DFT results

According to DFT-PBEsol, Cs2AuSbBr6 (P4/mmm) (on the lattice of Cs2AuSbI6) (remark: doubtful) has a density of states at the Fermi level of 0.225 states/eV per atom.
At the DFT-r2SCAN level, SnCu₂GeO₆ (R3, No. 146) (under 4 GPa pressure) shows a density of states at the Fermi level of 0.597 states/eV per atom, a spin polarisation near the Fermi level of -100 % and a largest spin moment on one atom of 0.711 μB.
At the rev-vdW-DF2 level, MoTiSe₄ (P-6m2, No. 187) (under 6 GPa pressure) shows a density of states at the Fermi level of 0.282 states/eV per atom.
According to DFT-r2SCAN, Sn₂Bi₂Au₃Pt (P3m1, No. 156) (under 2 GPa pressure) has a density of states at the Fermi level of 0.407 states/eV per atom.
According to DFT-PBE, NbTaTl₂S₅O (Pmmm, No. 47) (under 3 GPa pressure) (remark: doubtful) has a density of states at the Fermi level of 0.211 states/eV per atom.
According to DFT-PBEsol, K2HgBiF6 (Fm-3m) (on the lattice of Rb2HgBiF6) has a density of states at the Fermi level of 0.325 states/eV per atom.
According to revPBE, a sheet of SnTiS₂Se₂ (both in-plane lattice constants changed by +1.5%) has a density of states at the Fermi level of 0.230 states/eV per atom.
According to DFT-r2SCAN, NbY (R-3m, No. 166) has a density of states at the Fermi level of 1.174 states/eV per atom, a mean Fermi velocity of 4.759 10⁵ m/s and an energy relative to the P-6m2 structure of 15.22 meV/atom.
At the PBE+D3(BJ) level, NbSSe (R3m, No. 160) shows a density of states at the Fermi level of 0.923 states/eV per atom and a mean Fermi velocity of 2.435 10⁵ m/s.
According to DFT (LDA), IrSe₂ (P-3m1, No. 164) (ε_biax = +2.4% in the (0001) plane, all other strains zero) has a density of states at the Fermi level of 0.634 states/eV per atom, a mean Fermi velocity of 4.022 10⁵ m/s, an energy relative to the unstrained cell of 15.89 meV/atom and a mean in-plane stress, positive in tension of 5.497 GPa.
According to DFT-PBEsol, Sn₂Ag₃Au₃ (Pm, No. 6) has a density of states at the Fermi level of 0.308 states/eV per atom.
At the DFT-PBEsol level, CdGeN₂ (P3m1, No. 156) shows a density of states at the Fermi level of 0.124 states/eV per atom.
At the DFT-PBE level, A15 Cr₃Si shows a density of states at the Fermi level of 0.724 states/eV per atom, a shear modulus (Hill average) of 155.9 GPa, a Young's modulus (Hill average) of 386.2 GPa, an elastic constant C11 of 481.3 GPa, an elastic constant C12 of 129.1 GPa and an elastic constant C44 of 143.7 GPa. Experiment gives Cr3Si (Pm-3n) a shear modulus of 137 GPa, a Young's modulus of 351 GPa, a C11 of 416 GPa, a C12 of 98.7 GPa and a C44 of 129 GPa.
According to DFT (LDA), InSb (P4/nmm, No. 129) (remark: doubtful) has a density of states at the Fermi level of 0.328 states/eV per atom and a mean Fermi velocity of 6.051 10⁵ m/s.
According to DFT-PBE, alpha-Fe has a density of states at the Fermi level of 1.001 states/eV per atom, a mean Fermi velocity of 3.969 10⁵ m/s, a spin polarisation near the Fermi level of 49.97 % and a largest spin moment on one atom of 2.226 μB. Measurements on it find an ordered moment of 2.2 μB (for Fe, polarized neutron diffraction).
According to DFT-PBE, GaTiLa₂O₆ (P4/mmm, No. 123) (under 5 GPa pressure) has a density of states at the Fermi level of 0.318 states/eV per atom and a largest spin moment on one atom of 0.487 μB.